DFT results

compound, space group, case, functional, remark, result, experiment
triclinic H64SiSn15(0 1 1) surface, P1, -, r²SCAN+rVV10, -, surface energy 0.10 J/m2, -
hexagonal GeTa2V3, P63/mmc, -, r2SCAN meta-GGA, -, elongation of the equilibrium shape 1.14; flatness of the equilibrium shape 1; share of the equilibrium shape on its main form of face 30.5 %; mean surface energy of the equilibrium shape 2.58 J/m²; formation energy of a 5 nm particle 0.008 eV per atom; sphericity of the equilibrium shape 0.98, -
orthorhombic CrFe3Zr2, Amm2, -, r2SCAN meta-GGA, 34% if the elements aren't told apart, share of the equilibrium shape on its main form of face 22 %, -
PtBe8Ge7As16, I-4, -, r2SCAN meta-GGA, -, energy of formation -0.21 eV/atom, -
monoclinic N8ScZr7, C2/m, -, r²SCAN+rVV10, -, net moment 0.00 μB/atom, -
hexagonal As7Ni12Sr2, P-6, -, r2SCAN meta-GGA, -, volume 14.1 Å³/atom, -
AgCuGa2Al8S16, I-4m2, -, HSE06 hybrid DFT, -, calculated band gap with spin-orbit coupling 2.86 eV; density 2.90 g/cm³; energy above competing phases 31 meV/atom, -
tetragonal GdLaO2(2 1 1) surface, I41/amd, -, r2SCAN meta-GGA, -, surface energy 0.89 J/m2, -
triclinic Ba3Ga4O9, P-1, -, HSE06 hybrid DFT, -, calculated band gap 4.69 eV, -
orthorhombic B8GaNi9(1 1 1) surface, Cmcm, nonmagnetic calculation, r2SCAN meta-GGA, -, surface energy 2.14 J/m2, -
monoclinic GeO6Ta2, C2/c, -, HSE06 hybrid DFT, -, energy of formation -2.54 eV/atom, -
orthorhombic B2C2Mg, Pnnm, -, r²SCAN+rVV10, -, energy of formation -0.23 eV/atom, -
brownmillerite barium indate, -, -, r2SCAN meta-GGA, -, calculated band gap 1.40 eV, "optical gap = 2.94 eV (at an unstated temperature, by diffuse reflectance spectroscopy, on a polycrystal)"
cubic Fe4MnTi(1 1 0) surface, F-43m, -, r2SCAN meta-GGA, -, surface energy 2.30 J/m2, -
Ti3Sn7O20, Cmmm, -, r2SCAN meta-GGA, -, bulk modulus 213 GPa, -
orthorhombic N4Sr3W(1 1 0) surface, Pmn21, -, r2SCAN meta-GGA, -, surface energy 0.70 J/m2, -
triclinic C32CuF16N8, P-1, -, r2SCAN meta-GGA, -, shear modulus 3 GPa; Young's modulus 8 GPa, -
tetragonal Hf7O32ReZr8, I-42m, -, r2SCAN meta-GGA, the magnetic order is undecided, largest atomic moment 0.48 μB; magnetisation 0.02 T; lead of parallel spins over the best other order 0.0 meV per magnetic atom, -
trigonal O6SnSrTe(2-1-12) surface, P312, -, r2SCAN meta-GGA, -, surface energy 1.08 J/m2, -
monoclinic CaNb36O96Sr5, C2, -, r2SCAN meta-GGA, -, net moment 0.00 μB/atom, -
triclinic CaMn4O8, P-1, -, r²SCAN+U, -, net moment 0.00 μB/atom, -
Ca2Hf7O16, R-3, (0001) surface, r2SCAN meta-GGA, -, surface energy 1.31 J/m2, -
hexagonal Co3SiU2, P63/mmc, -, "r²SCAN, from the Fermi surface", -, mean plasma frequency 2.92 eV, -
Sr2CrTaO6, Fm-3m, (211) surface, r²SCAN+U, -, surface energy 1.75 J/m2, -